First-principles data

At the PBEsol level, monoclinic Al2InB3As6 (Cm, no. 8) shows a formation enthalpy of 0.10 eV atom⁻¹.

At the HSE06 level, F at the O position (F_{O}) in tetragonal barium peroxide (25% F) shows a calculated highest occupied to lowest unoccupied eigenvalue gap of 2.469 eV, a total spin magnetic moment of the cell of 1 μB and a maximum site-projected spin moment of 0.714 μB.

According to r2SCAN, zinc aluminate spinel (Fd-3m, no. 227) has a calculated widest gap in the density of states around EF of 4.776 eV and a calculated highest occupied to lowest unoccupied eigenvalue gap of 4.776 eV.

According to r2SCAN, m-hafnia has a calculated Eg of 4.55 eV. Experimentally, it has a band gap of 5.7 eV (monoclinic).

According to MACE-MPA-0+D3(BJ) (machine-learned potential), a neutral Cu interstitial (Cu_{i}) in trigonal Ga4Se3S (P3m1, no. 156) (32-atom cell, from the pure elements) has a defect formation enthalpy ΔHf of 0.92 eV.

According to PBE, substitutional P (P_{Ge}) in diamond-cubic germanium (1 in 32) has an average DOS within approximately ±0.4 eV of the Fermi level of 0.133 states/eV per atom.

According to PBEsol, a neutral Al monovacancy (V_{Al}) in hexagonal Cu2AlSn (P-6m2, no. 187) (32-atom cell, from the pure elements) (remark: doubtful) has a defect formation enthalpy ΔHf of 2.01 eV.

According to PBEsol, the (11-20) surface plane of hexagonal SrAlSi (P-6m2, no. 187) (8.5 Å film) has an average DOS within approximately ±0.2 eV of the Fermi level of 0.498 states/eV per atom.

According to PBE, Ga substituting for Al in IrCoAl2 (P4/mmm) (25% Ga) (remark: doubtful: the average over energy may be far from the value at the Fermi level itself, and can even change the other way) has an average DOS within approximately ±0.4 eV of the Fermi level of 0.332 states/eV per atom.

At the r2SCAN+D3(BJ) level, Hf2ZrSSe5 (Cm) shows a calculated Eg of 0.82 eV.

At the vdW-DF-C09 level, Pb at the In position (Pb_{In}) (4-fold site) in triclinic InGaS3 (P1, no. 1) (1 in 6) (remark: doubtful: it includes the strain energy of another functional's geometry) shows a substitution energy E_sub of 1.48 eV.

According to PBE, a neutral Se-on-Pd antisite defect (Se_{Pd}) in orthorhombic PdSeS (Pca21, no. 29) (24-atom cell, from the pure elements) (remark: doubtful: it includes the strain energy of another functional's geometry) has a defect formation enthalpy ΔHf of 1.82 eV.

At the PBE+D3(BJ) level, the (11-20) surface plane of trigonal CdZn3S4 (P3m1, no. 156) (3.9 Å film) shows a conduction band minimum below the vacuum level of 2.99 eV.

According to PET-OMat-S (machine-learned potential), orthorhombic FeNiB (Ima2, no. 46) has a lowest zone-center optical phonon frequency (negative if imaginary) of 89.49 cm⁻¹.

According to PBE+D3, the (100) surface plane of beta-NaFeO2-type zinc germanium nitride (11.0 Å film) (remark: doubtful: it includes the strain energy of another functional's geometry) has an E_surf of 2.03 J m⁻².

According to PBE, the (11-20) surface plane of rhombohedral InGaNAs (R3m, no. 160) (7.6 Å film) has an IP of 5.03 eV.

At the PBE level, a neutral O vacancy (next to 2 Sb) in Ba2ScSbO6 (P4/mmm) (40-atom cell) shows a calculated widest gap in the density of states around EF of 1.019 eV and a calculated highest occupied to lowest unoccupied eigenvalue gap of 1.019 eV. In experiments on undoped Ba2ScSbO6 (Fm-3m), the band gap is 4.2 eV (powder, diffuse reflectance).

At the PBEsol level, the (11-20) surface plane of trigonal PdTeSe (P3m1, no. 156) (3.9 Å film) shows a mean NN distance of 2.533 Å, a slab thickness between the outermost nuclei of 2.881 Å and a smallest interatomic separation of 2.527 Å.

According to PET-OMat-S (machine-learned potential), orthorhombic Co2Ni4P3 (Amm2, no. 38) has a formation enthalpy of -0.51 eV atom⁻¹.

According to SevenNet-0 (machine-learned potential), a neutral P monovacancy (V_{P}) (site 3 of 3) in monoclinic Al2PAs (Cm, no. 8) (36-atom cell, from the pure elements) has a defect formation enthalpy ΔHf of 3.66 eV.

At the PBE level, a (001) thin film of TiRuGe (about 12 Å thick (on the ordered crystal's own axes)) shows a vacuum work function of 3.84 eV.

According to PBE, the (11-20) surface plane of hexagonal tungsten(VI) oxide (P6/mmm, no. 191) (12.4 Å film) has a conduction band minimum below the vacuum level of 6.29 eV. Experiment gives WO3 (P21/c) an electron affinity of 6.4 eV.

According to vdW-DF, the (010) surface of WMo (Cmmm) (8.9 Å film) has an average DOS within approximately ±0.2 eV of the Fermi level of 0.874 states/eV per atom.

At the PBEsol level, the (010) surface plane of monoclinic Pt3TeSSe4 (Cm, no. 8) (7.6 Å film) shows an average DOS within approximately ±0.2 eV of the Fermi level of 0.508 states/eV per atom.